[r2SCAN] Au2PdCa in R-3m: E_form = -0.63 eV atom⁻¹
[r2SCAN] La2Rh2Au3 in C2/m: per-atom electron population of the occupied La(5d) states = 2.1, band center ε_5d − EF of occupied La states = -2.72 eV, per-atom electron population of the occupied La(4f) states = 0.2, band center ε_4f − EF of occupied La states = -2.00 eV, per-atom electron population of the occupied Rh(4d) states = 8.4, band center ε_4d − EF of occupied Rh states = -2.17 eV
[r2SCAN] AlGaCuMn in Pmmm: manganese 3d density of states at the Fermi energy per eV per manganese atom = 0.66, copper 3d density of states at the Fermi energy per eV per copper atom = 0.091, gallium 4s density of states at the Fermi energy per eV per gallium atom = 0.026, gallium 4p density of states at the Fermi energy per eV per gallium atom = 0.21, aluminum 3p density of states at the Fermi energy per eV per aluminum atom = 0.21
[r²SCAN shifted to the HSE06 gap + spin-orbit coupling] PtK2I6 in P4/mnc: theoretical absorption edge offset above Eg = 0.17 eV, direct absorption edge (α = 10 μm⁻¹) = 1.74 eV, 589 nm absorption coefficient due to k-conserving transitions = 30 per μm, ideal solar cell efficiency for a 0.5 μm thick absorber with direct absorption only = 27.9 %
[r2SCAN] BaNiIO6 in P312: E_VBM − E_VBM(opposite spin) = 0.68 eV, energy of the other spin channel's band edge above the conduction band minimum = 0.94 eV
[r2SCAN] PtIrMg2 in P4/mmm: hyperbolic bandwidth = 0.00 eV, avg. Im ε_inter for λ from 800 to 2500 nm = 39
[r2SCAN] Ti4C3Bi in R-3m: theoretical bandgap energy = 0.00 eV
[r2SCAN] AuZn3 in P63/mmc: volume = 16.1 Å³/atom [observed: AuZn3 (Pm-3n): volume = 15.43 Å³/atom (diffraction)]